1. stishovite (silicon dioxide), (001) slab, 6.7-Å-thick slab: HSE06@PBE calculated VBM–CBM gap 4.25 eV; vs expt.: bulk SiO2 (P42/mnm): optical gap 8.75 eV (single crystal, 290 K, optical absorption threshold)
2. ordered Al0.75In0.25P in P-43m, cubic, In_Al (q = 0), calculated in a cell of 32 atoms: PBE0@PBE calculated largest energy gap near the Fermi level 2.934 eV, calculated HOMO-LUMO gap 2.934 eV
3. Cs2Au2I5Br in Fmm2: PBE heat of formation -0.88 eV/atom
4. CsCl-type HfCo, W_Hf, 1 of 16 replaced: PBEsol (remark: not the ground state) energy of substitution 1.62 eV
5. D022-TiGa3 in I4/mmm, (100) surface, 5.7 Å film: PBE surface energy γ 1.41 J/m^2
6. AlGa3P2As2 in Fmm2: PET-MAD-S 1.6+D3(BJ) (machine-learned potential) mixing energy relative to Al2PAs and Ga2PAs in the P-4m2 structure 1.209 meV atom⁻¹
7. ordered Hg0.5Zn0.5Se0.5Te0.5 in P3m1, trigonal, (11-20) slab, 6.5-Å-thick slab: HSE03 calculated Eg^dir 1.954 eV
8. HfMoN2 in P-6m2: PBEsol Debye characteristic temperature from elastic data 506.5 K
9. WC-type tungsten mononitride, (11-20) slab, 7.2-Å-thick slab: PBE surface energy γ 1.75 J/m^2
10. ordered Cd0.6Zn0.4S0.6Se0.4 in R3m, rhombohedral, (11-20) slab, 8.1-Å-thick slab: PET-MAD-S 1.6+D3(BJ) (machine-learned potential) surface energy γ 0.51 J/m^2
11. HfZrN in Cmmm, orthorhombic, (100) slab, 15.0-Å-thick slab: PBEsol surface energy γ 2.33 J/m^2
12. Rb2KAsF6 in Fm-3m, cubic: SCAN (remark: doubtful: it includes the strain energy of another functional's geometry) heat of formation -2.70 eV/atom
13. Ni3In2Bi2 in C2/m, monoclinic, (110) slab, 7.9-Å-thick slab: PBEsol density of states within about 0.2 eV of the Fermi energy 0.601 states/eV per atom
14. barium manganese arsenide in I4/mmm, tetragonal, (101) slab, 3.7-Å-thick slab: AM05 (remark: not the ground state; doubtful: it includes the strain energy of another functional's geometry) surface energy γ 1.08 J/m^2
15. rutile vanadium(IV) oxide in P42/mnm, tetragonal, (001) slab, 5.6-Å-thick slab: vdW-DF surface energy γ 1.08 J/m^2
16. ordered GaSe0.5S0.5 in Pmn21, orthorhombic: PBEsol heat of formation -0.54 eV/atom
17. Ti2CN in R-3m, rhombohedral, O_N, 25% O-doped: LDA density of states within about 0.4 eV of the Fermi energy 0.346 states/eV per atom
18. 1T-SnSSe, at a (0001) biaxial strain of +0.75%: HSE06 calculated largest energy gap near the Fermi level 1.429 eV, calculated HOMO-LUMO gap 1.429 eV; vs expt.: SnSSe (alloy, P-3m1): band gap 1.59 eV (nanostructure, diffuse reflectance)
19. CoPtGeSi in Pmc21, (010) surface, 18.1 Å film: PBE work function 4.63 eV
20. Sn3Te2 in P21/m, monoclinic: PBE calculated VBM–CBM gap 0.00 eV
21. ordered Ba0.5Sr0.5 in Pm-3m, cubic: PET-OMAD-S (machine-learned potential) volume 55.3 Å3/atom
22. CuSnO2 in P4mm, tetragonal, nanosheet, 2-layer slab: rev-vdW-DF2 (remark: doubtful) work function 5.37 eV
23. ordered Hf0.5Ti0.5Se2 in P-3m1, trigonal, H_i (q = 0), 24-atom cell, μi = μi(pure element): PBE+D3(BJ) E_form 0.61 eV
24. GeC3 in P-4m2, tetragonal: GFN1-xTB (tight binding) volume 8.6 Å3/atom
25. rock-salt CaSe in Fm-3m, (110) surface, 10.5 Å film: PBE surface energy γ 0.79 J/m^2
26. Ta3Ge2Si4 in C2, neutral Ge-on-Ta antisite (10-fold site), 27-atom cell, from the pure elements: MACE-MPA-0 (machine-learned potential) E_form 3.68 eV
27. SiGe in P3m1, (11-20) surface, 3.9 Å film, hydrogen-capped: HSE06 electron affinity (EA) 2.58 eV
28. ordered ZnS0.5Te0.5 in R3m, rhombohedral, (11-20) slab, 8.2-Å-thick slab: HSE06@PBE calculated VBM–CBM gap 2.62 eV; vs expt.: bulk ZnS0.5Te0.5 (alloy): band gap 2.36 eV
29. SnSi2Ge3 in I-4m2, (100) surface, 4.1 Å film, hydrogen-capped: PBEsol IP 4.67 eV
30. SnGeSb2 in R3m, Se substituting for Sb (next to 1 Ge and 3 Sn), 12.5% Se: PBEsol cell parameter a 4.842 Å, lattice parameter c 18.24 Å, average distance from the dopant site to its 4 nearest neighbors 2.771 Å, volumetric strain based on volume per atom -1.448 %
31. NiCu2, (010)-oriented slab, ≈7 Å thick, Cu → Au substitution at the outermost Cu sites: PBE calculated VBM–CBM gap 0.00 eV
32. Ba2WReO6 in Fm-3m: PBEsol cell parameter a 8.031 Å